DFT results

| compound | symmetry | case | functional | remark | result | observed |
|---|---|---|---|---|---|---|
| GeGa2Te4 | R-3m | - | rev-vdW-DF2 | - | average volume per atom 27 A^3/atom | - |
| Mo4WTa3N4 | P4mm | - | DFT-PBEsol | - | a 3.058 Å; lattice constant c 15.49 Å; D_calc 13.37 g/cc; mean nearest-neighbor separation 2.159 Å; shortest center-to-vertex distance in the W coordination polyhedron 2.185 Å; distance from W to its farthest first-shell neighbor 2.208 Å | - |
| NaK2Cl3 | P-3m1 | biaxially strained by +1.5% in the (0001) plane, cell otherwise fixed | DFT-PBEsol | without LO-TO splitting | highest optical phonon frequency at Γ 194 cm-1 | - |
| Co4Ru5V | P4/mmm | - | DFT-PBEsol | - | magnetic moment per atom 0.7 μB/atom | - |
| AlAg | P-6m2 | -1% equibiaxial strain in (0001) | DFT-PBEsol | - | a 2.889 Å; lattice constant c 4.424 Å; D_calc 7.003 g/cc; mean nearest-neighbor separation 2.770 Å; shortest center-to-vertex distance in the Al coordination polyhedron 2.770 Å; distance from Al to its farthest first-shell neighbor 2.889 Å | - |
| zinc-blende Si0.5Sn0.5 | - | - | PET-MAD-S 1.6 (machine-learned potential) | - | compression modulus 58 GPa | - |
| RbCuMgF4 | P4/mmm | - | SevenNet-0 (machine-learned potential) | - | lowest zone-centre optic mode frequency (negative when imaginary) -49.87 cm-1 | - |
| PbO | - | ultrathin sheet, uniaxial ΔL/L0 = +1.5% along the in-plane direction orthogonal to a shortest lattice vector | rSCAN | - | EA 1.9 eV | - |
| NbTa2TiO8 | Pmmm | - | PET-OMat-S (machine-learned potential) | without LO-TO splitting | highest optical phonon frequency at Γ 725 cm-1 | - |
| K5PS4Cl2 | Amm2 | - | LAK | - | E_form -1.5 eV per atom | - |
| AlYSc2O6 | Cm | - | DFT-PBEsol | - | E_form -3.4 eV per atom | - |
| Si3P4 | P63/m | at p = 4 GPa | DFT-PBE | - | a 9.632 Å; lattice constant c 3.634 Å; D_calc 2.368 g/cc; mean nearest-neighbor separation 2.229 Å; shortest center-to-vertex distance in the P coordination polyhedron 2.229 Å; distance from P to its farthest first-shell neighbor 2.236 Å | - |
| CuW | R-3m | -0.75% equibiaxial strain in (0001) | SevenNet-0 (machine-learned potential) | - | average volume per atom 15 A^3/atom | - |
| Tl3ScC3 | P63/mmc | - | PET-OMat-S (machine-learned potential) | - | second-order elastic constant C44 27.42 GPa | - |
| body-centered tetragonal ZnO | - | +1% equibiaxial strain in (001) | vdW-DF-cx | - | conduction-band effective mass 0.17 m₀ | unstrained ZnO (hexagonal (C6v), P63mc): electron mass 0.28 m_e (single crystal) |
| ordered AlP0.5As0.5 | R3m | - | DFT-PBEsol | - | hole effective mass (harmonic mean over directions) 0.270 m₀ | - |
| RbNiP3O9 | R3 | on the lattice of KNiP3O9 | DFT-PBE | - | mean nearest-neighbor separation 1.661 Å; mean distance between the rubidium site and the 9 closest atoms 2.959 Å | - |
| AgAuTe4 | P2/c | biaxially strained by -4.5% in the (100) plane, cell otherwise fixed | DFT-PBEsol | - | mean nearest-neighbor separation 2.785 Å; shortest center-to-vertex distance in the Ag coordination polyhedron 2.802 Å; distance from Ag to its farthest first-shell neighbor 2.821 Å | - |
| WSSe | - | ultrathin sheet | MACE-MPA-0 (machine-learned potential) | without LO-TO splitting | highest optical phonon frequency at Γ 399 cm-1 | - |
| Pt2RbS3 | R-3m | - | DFT-r2SCAN | - | hole effective mass (harmonic mean over directions) 1.239 m₀ | - |
| NiMnLi2F7 | Imma | - | DFT-r2SCAN | - | magnetic moment per atom 0.5 μB/atom | - |
| R-Nb2O5 | - | uniaxially strained by -1% along [100] | DFT-PBEsol | - | a 12.74 Å; length of lattice vector b 3.839 Å; lattice constant c 3.968 Å; D_calc 4.548 g/cc; mean nearest-neighbor separation 1.858 Å; shortest center-to-vertex distance in the Nb coordination polyhedron 1.783 Å | unstrained Nb2O5 (phase not stated): density 4.55 g/cm³ |
| Fe7La4Si6 | Im-3m | - | DFT-PBE | - | a 8.400 Å | - |
| Al2Co | Cmmm | at p = 5 GPa | SevenNet-0 (machine-learned potential) | doubtful: it relaxed to a cell whose proportions differ from the given one's by over 8% | average volume per atom 12 A^3/atom | - |
| TiC | Fm-3m | at the lattice parameters of VC | PET-MAD-S 1.6 (machine-learned potential) | - | G_VRH 236.2 GPa; Hill-averaged Young's modulus 586.3 GPa; second-order elastic constant C11 829.5 GPa; second-order elastic constant C12 151.9 GPa; second-order elastic constant C44 184.8 GPa; isotropic Poisson ratio (VRH) 0.241 | unstrained TiC (Fm-3m): C11 500 GPa, C44 178.8 GPa, Poisson's ratio 0.19 (ceramic, 298 K, hot-pressed, pulse echo overlap); unstrained TiC (NaCl structure, Fm-3m): C12 113 GPa; unstrained TiC (face centered cubic, Fm-3m): shear modulus 186 GPa; unstrained TiC (fcc, Fm-3m): Young's modulus 451 GPa |
| PbSi3C2Ge2 | Cmm2 | - | rev-vdW-DF2 | doubtful: it includes the strain energy of another functional's geometry | E_form 0.5 eV per atom | - |
| SnSi2N4 | Imma | - | GFN1-xTB (tight binding) | - | conduction-band effective mass 0.22 m₀ | - |
| Ti2NbHf3N6 | C2/m | - | DFT-r2SCAN | - | average DOS within approximately ±0.4 eV of the Fermi level 0.410 states/eV per atom | - |
| CuPt-ordered InGaP2 | R3m | - | DFT-PBEsol | - | average volume per atom 23 A^3/atom | - |
| HgK6Te4 | P63mc | - | PW91 | - | hole effective mass (harmonic mean over directions) 0.784 m₀ | - |
| FeIr | R-3m | +1.5% biaxial strain in the (0001) plane | DFT-PBEsol | - | a 2.691 Å; lattice constant c 12.54 Å; D_calc 15.72 g/cc; mean nearest-neighbor separation 2.603 Å; shortest center-to-vertex distance in the Fe coordination polyhedron 2.603 Å; distance from Fe to its farthest first-shell neighbor 2.691 Å | - |
| PtZrS4 | C2/m | - | PBE+D3(BJ) | - | calculated band gap 0.4 eV | - |